Computed values

* C4V4Zr (space group I4/m): r²SCAN volume per atom 10.7 Å³/atom
* Cu2Au3Ge (space group Cmmm): PET-MAD-S 1.6 (machine-learned potential) (remark: doubtful: it relaxed to a cell whose proportions differ from the given one's by over 8%) lowest q = 0 optical phonon frequency ν_opt (minus sign if imaginary) 23.84 cm-1
* AuScTe2 (space group I-42d): LDA calculated lowest direct bandgap 1.244 eV
* ordered Cs0.5Na0.5O4Br0.5Cl0.5 (space group R3m): GGA-PBEsol median ħω of optical transitions 10.32 eV
* ZnAl2GeN4 (space group Pm): GGA-PBEsol volume per atom 10.9 Å³/atom
* Fe4GaIr2Sn (space group P-4m2): HSE volume per atom 14.2 Å³/atom
* MoOsTa2 (space group Fm-3m): r²SCAN volume per atom 16.3 Å³/atom
* Al3As2GaNP (space group Cm): MGGAC (remark: doubtful) directionally averaged hole effective mass (harmonic mean) 0.399 m0
* C3Nb4V (space group P6_3/mmc): r²SCAN density 7.335 g cm⁻³, mean nearest-neighbor separation 2.287 Å, unit cell dimension a 3.137 Å, lattice constant c 24.37 Å, mean V-site bond distance (CN = 12) 3.013 Å
* ordered W0.25Mo0.75S1.5Se0.5 (space group Imm2), at 0.5 GPa: r2SCAN+rVV10 volume per atom 18.6 Å³/atom
* Ni7Hg (space group Fm-3m): PBEsol+SOC calculated band-gap energy 0.00 eV
* HgMn3Se3Te (space group P3m1): PBEsol+SOC (remark: not the ground state) magnetization M 1.87 μB/atom
* Fe2Ni2Pd5Si (space group P4/mmm): PET-OMat-S (machine-learned potential) volume per atom 13.6 Å³/atom
* BrCN (space group R3m): r2SCAN+D3(BJ)+SOC directionally averaged hole effective mass (harmonic mean) 1.700 m0
* Al4GaN4As (space group I-4m2): GGA-PBEsol reflectance at 589 nm 8.486 %, n(589 nm) 1.789, optical extinction coefficient at a wavelength of 589 nm 0.202, n(193 nm) 2.173, optical extinction coefficient at a wavelength of 193 nm 2.130
* Nb2Mo2AgCu3 (space group P4mm): PET-OMat-S (machine-learned potential) (remark: without LO-TO splitting) top zone-centre optical mode 242 cm-1
* Al4GePt (space group P4/mmm): PET-OMat-S (machine-learned potential) volume per atom 18.2 Å³/atom
* Co2MnZn (space group Fm-3m): HSE (remark: doubtful) Voigt–Reuss–Hill shear modulus 58.18 GPa, Hill-averaged Young's modulus 138.8 GPa, single-crystal elastic constant C11 112.5 GPa, single-crystal elastic constant C12 56.83 GPa, single-crystal elastic constant C44 94.88 GPa, isotropic Poisson ratio (VRH) 0.193
* Mn4Ni5 (space group I4/mmm): MACE-MPA-0 (machine-learned potential) (remark: not the ground state) bulk modulus K 105 GPa
* Si2GeC3 (space group Cm): PET-OMat-S (machine-learned potential) energy relative to the Cm ordering with 50% unlike pairs 12.38 meV atom⁻¹
* Be2Zn2TeS3 (space group Cm): HSE calculated lowest direct bandgap 2.232 eV
* ordered SrSnSe0.5S1.5 (space group I4/mmm): PET-MAD-S 1.6 (machine-learned potential) lowest q = 0 optical phonon frequency ν_opt (minus sign if imaginary) -141.9 cm-1
* HgS (space group R3m): HSE calculated band-gap energy 0.44 eV [lab value: HgS (trigonal): band gap = 2.0 eV (approximate value)]
* ordered CoPSe0.75S0.25 (space group R3): HSE calculated band-gap energy 1.74 eV
* AgCd2InS4 (space group I-42m): HSE volume per atom 25.2 Å³/atom
* AuCuK2Se2 (space group C2/m): MACE-MPA-0 (machine-learned potential) volume per atom 32.6 Å³/atom
* AuCaGa6 (space group P4/mmm), -1.5% biaxial strain parallel to (001): r²SCAN (remark: doubtful: the k-mesh, or the interpolation on it, may be too coarse) mean density of states in a window of roughly ±0.2 eV centred on EF 0.257 states/eV per atom
* AlC2Hf4Ru (space group P-6m2): LDA mean density of states in a window of roughly ±0.2 eV centred on EF 0.535 states/eV per atom
* Cu7W (space group Fm-3m): GFN1-xTB (tight binding) volume per atom 14.6 Å³/atom
* HfMn3Ta2 (space group I4/mmm), ordered, space group I4/mmm, 67% unlike pairs: MACE-MPA-0 (machine-learned potential) Voigt–Reuss–Hill shear modulus 107.0 GPa, Hill-averaged Young's modulus 275.7 GPa, ω_max(Γ) of the simulation cell 253.6 cm-1, energy relative to the P4/mmm ordering 4.234 meV atom⁻¹, isotropic Poisson ratio (VRH) 0.289, aggregate compressional wave velocity VP 5.213 km/s
* Cd2HgS2Te (space group Imm2): vdW-DF electron effective mass 0.06 m0
* SeV (space group P6_3/mmc), uniaxial strain ∥ [1-100]: +0.8%: GGA-PBEsol (remark: not the ground state) volume per atom 16.7 Å³/atom [lab value: unstrained SeV (P63/mmc): volume = 16.59 Å³/atom (diffraction)]